Al$_4$N$_3$P (Pm) was studied in HISS, where its lowest zone-center optical phonon frequency (negative if imaginary) equals 175.9 cm^-1.
MgLaAuGe$_2$ (I$\bar{4}$m2) was studied in r2SCAN, where its ρ$_{ab}$ (phonon-limited, 300 K) equals 125.1 μΩ cm, its c-axis electron-phonon resistivity at 300 K equals 63.46 μΩ cm, its λ$_e$-ph equals 1.158 and its electron MFP at 300 K equals 2.587 nm.
Within evGW0@r²SCAN, MgZnO$_2$ (P4/mmm) ([110] axis strained uniaxially by +0.5%) is found to have a calculated smallest direct gap of 5.308 eV. Measurements on MgZnO2 (alloy, P63mc) find a band gap of 4.5 eV (film).
cinnabar-type CdTe (P3$_1$21) ([1$\bar{1}$00] axis strained uniaxially by -0.5%) was studied in TASK, where its calculated smallest direct gap equals 1.306 eV. Experiment gives unstrained CdTe (sphalerite, F-43m) a band gap of 1.5 eV (at Γ).
LiLa2AuO2Te2 (P-4m2) (+0.75% biaxial strain in the (001) plane) was studied in r2SCAN, where its lowest zone-center optical phonon frequency (negative if imaginary) equals 30.30 cm^-1, its average ε$_∞$ equals 7.646 and its directionally averaged long-wavelength refractive index equals 2.765.
Within PBEsol, Mg4CuGa (I422) is found to have a mean atomic volume of 18.8 Å³/atom.
Within HSE06, MgCdZnS$_3$ (R3m) is found to have a mean atomic volume of 22.7 Å³/atom.
Mg$_2$Ni$_4$AsP$_3$ (Amm2) (+3.6% shear deformation between [100] and [001]) was studied in LDA, where its density of electronic states g(E) within roughly 0.2 eV on either side of the Fermi level equals 0.417 states/eV per atom, its strain energy per atom equals 1.748 meV per atom and its shear stress component equals 1.117 GPa.
Within r2SCAN, Zr$_2$CO (R$\bar{3}$m) (P = 2 GPa) is found to have a lattice parameter a of 3.272 Å, a lattice constant c of 16.23 Å, a theoretical density of 6.966 g/cm^3, an average nearest-neighbor distance ⟨d$_{NN}$⟩ of 2.294 Å, a shortest bond length from Zr to its first coordination sphere of 2.262 Å and a maximum first-shell bond length around zirconium of 2.388 Å.
Within r²SCAN+rVV10, V$_3$Mo$_5$ (P4/mmm) (P = 8 GPa) is found to have a mean atomic volume of 14.1 Å³/atom.
Within PET-MAD-S 1.6 (machine-learned potential), Ag$_4$Zn$_2$InGa (Cmmm) ([001] axis strained uniaxially by +0.75%) is found to have a mean atomic volume of 17.1 Å³/atom.
Within mBJ, Al$_3$BSb$_3$As (Amm2) is found to have an electron effective mass m* of 0.19 mₑ.
ZrVW (Imma) was studied in PBEsol+DMFT, where its largest persistent d-electron local moment in the paramagnet equals 0.278 Bohr magnetons, its largest unscreened (instantaneous) d-shell local moment equals 1.887 Bohr magnetons and its quasiparticle mass enhancement equals 1.157.
MgIn (P4/mmm) was studied in PBEsol, where its density of electronic states g(E) within roughly 0.2 eV on either side of the Fermi level equals 0.379 states/eV per atom and its average Fermi velocity equals 13.29 10⁵ m/s.
Within HSE06, Nb$_3$Si$_5$As (C2) is found to have a bulk modulus B of 186 GPa.
Within LDA, Rb$_2$MoI$_4$Br$_2$ (I4/mmm) is found to have a mean atomic volume of 33.7 Å³/atom.
Within MACE-MPA-0 (machine-learned potential), In3P2As (I-4m2) is found to have a G$_{VRH}$ of 26.14 GPa, a Young's modulus E in the Hill approximation of 69.01 GPa, an elastic stiffness coefficient c$_{11}$ of 105.0 GPa, an elastic stiffness coefficient c$_{12}$ of 33.53 GPa, an elastic stiffness coefficient c$_{13}$ of 52.74 GPa and an elastic stiffness coefficient c$_{33}$ of 86.81 GPa.
Within PBEsol, SrCu2Zn (R-3m) is found to have a lowest zone-center optical phonon frequency (negative if imaginary) of 70.42 cm^-1, a ρ$_{ab}$ (phonon-limited, 300 K) of 7.488 μΩ cm, a c-axis electron-phonon resistivity at 300 K of 25.29 μΩ cm, a λ$_e$-ph of 0.340 and an electron MFP at 300 K of 11.65 nm.
Within HSE06, SrMn$_2$Bi$_2$ (P$\bar{3}$m1) (at the lattice parameters of CaMn$_2$Bi$_2$) is found to have a net magnetization of 2.00 μB/atom.
Within RPA@r²SCAN, CaBiSbTiO$_6$ (R3) is found to have a formation energy per atom of -2.24 eV atom⁻¹.
Ba$_2$SrY (Cmmm) was studied in HSE06, where its density of electronic states g(E) within roughly 0.2 eV on either side of the Fermi level equals 1.053 states/eV per atom and its average Fermi velocity equals 2.440 10⁵ m/s.
Ag$_3$PO$_4$ (P$\bar{3}$m1) ([11$\bar{2}$0] axis strained uniaxially by +1%) was studied in DD-PBE0, where its calculated energy band gap equals 2.36 eV.
HfWZn$_4$ (F$\bar{4}$3m) was studied in HSE06, where its mean atomic volume equals 15.0 Å³/atom.
Zn$_2$HfO$_4$ (Cmmm) was studied in MACE-MPA-0 (machine-learned potential), where its formation energy per atom equals -2.40 eV atom⁻¹.
Within HSE06+BSE, CdAlNO (Pmc2$_1$) (at the lattice parameters of ZnAlNO) is found to have an index of refraction n at a wavelength of 589 nm accounting for electron-hole attraction of 2.248.
Within r2SCAN, Cu$_2$Al$_2$Se$_3$Te (C2) is found to have a calculated smallest direct gap of 1.376 eV.
Within PBEsol, LaZnAsO (R$\bar{3}$m) (remark: without LO-TO splitting) is found to have a highest phonon wavenumber at q = 0 (without LO–TO splitting) of 404 cm^-1.
Within r2SCAN, ZrTi2GeO8 (Cmmm) is found to have a calculated energy band gap of 2.32 eV.
Au$_5$Si (P$\bar{6}$2m) was studied in HSE06, where its calculated energy band gap equals 0.00 eV.
Within PBEsol, Hf2MoIn (P4/mmm) is found to have a formation energy per atom of -0.24 eV atom⁻¹.
Within rVV10, C$_3$IN (P2$_1$/m) (P = 3 GPa) is found to have a mean atomic volume of 17.4 Å³/atom.
LaYV2O8 (I-4m2) (at 9 GPa) was studied in PBEsol, where its calculated smallest direct gap equals 3.045 eV.